First-principles data

| formula | symmetry | case | experiment | method | calculated smallest valence-to-conduction band separation at the same k-point [eV] |
|---|---|---|---|---|---|
| TiS₃ | P2₁/m | on the r2SCAN+rVV10 structure | band gap = 1.3 eV | HSE06 | 1.11 |
| cubic Cs₂AgBiBr₆ | - | on the r2SCAN+rVV10 structure | Cs2AgBiBr6 (Fm-3m): smallest direct gap = 2.5 eV (film, optical absorption) | DD-RSH-CAM with spin-orbit coupling | 3.35 |